At the r²SCAN+rVV10 level, TlHg2PaCl6 (space group Fm-3m) shows a volume of 35.9 Å³ per atom. According to r²SCAN+rVV10, K$_{2}$CdHfSe$_{4}$ (potassium cadmium hafnium selenide) (space group P2/m, no. 10) has a volume of 26.5 Å³ per atom. According to r2SCAN, LaAu$_{2}$GeSi (space group I4mm, no. 107) has a volume of 20.3 Å³ per atom. According to r2SCAN, Zr$_{4}$N$_{3}$ (zirconium nitride) (space group I4/mmm, no. 139) has a volume of 13.8 Å³ per atom. At the r²SCAN+rVV10 level, CsCuSbSe3 (space group P21/m) shows a volume of 29.4 Å³ per atom. According to r2SCAN, Hf2ZrNbO (space group P4/mmm) has a volume of 17.7 Å³ per atom. At the r2SCAN level, RbGaP$_{4}$O$_{12}$ (space group C2/m, no. 12) shows a volume of 14.8 Å³ per atom. According to r2SCAN, Ca$_{3}$Pd$_{4}$Si$_{2}$ (calcium palladium silicide) (space group C2/m, no. 12) has a volume of 20.3 Å³ per atom. According to r²SCAN+rVV10, PuSnCl$_{5}$ (plutonium tin chloride) (space group P2$_{1}$/m, no. 11) has a volume of 27.3 Å³ per atom. According to r2SCAN, Sc$_{4}$Au$_{5}$Zn intermetallic (space group P4/mmm, no. 123) has a volume of 18.6 Å³ per atom. According to r2SCAN, IrZn$_{2}$ intermetallic (space group Cmcm, no. 63) has a volume of 13.6 Å³ per atom. According to r2SCAN, Hf$_{4}$SnS$_{8}$ (hafnium tin sulfide) (space group R$\bar{3}$m, no. 166) has a volume of 23.8 Å³ per atom. At the r2SCAN level, Cs2NaCoH6 (space group P-3m1) shows a volume of 18.0 Å³ per atom. At the r2SCAN level, Sc6AsP3 (space group P21/m) shows a volume of 20.1 Å³ per atom. According to r2SCAN, HfGaAl intermetallic (space group Imma, no. 74) has a volume of 16.7 Å³ per atom. According to r2SCAN, Rb$_{2}$NaInO$_{3}$ (rubidium sodium indium oxide) (space group Cmme, no. 67) has a volume of 19.4 Å³ per atom. According to r2SCAN, Y3RhPd2In3 (space group P-62m) has a volume of 21.6 Å³ per atom. According to r²SCAN+U, CoCr2GeO6 (space group R3) has a volume of 9.8 Å³ per atom. At the r²SCAN+rVV10 level, AuAlTe$_{2}$ (gold aluminum telluride) (space group P$\bar{1}$, no. 2) shows a volume of 28.9 Å³ per atom. According to r2SCAN, HgGeTeO$_{6}$ (space group P312, no. 149) has a volume of 12.4 Å³ per atom. According to r2SCAN, RbPO2F2 (space group Pnma) has a volume of 16.8 Å³ per atom. When it is measured, the volume is 17.12 Å³/atom (diffraction). According to r2SCAN, Ti$_{4}$MoC$_{4}$N (space group R$\bar{3}$m, no. 166) has a volume of 10.0 Å³ per atom. According to r2SCAN, VGaAsO (space group P4/nmm, no. 129) has a volume of 17.8 Å³ per atom. According to r²SCAN+rVV10, Ba2AgZn3Sb4 (space group P-4m2) has a volume of 26.2 Å³ per atom.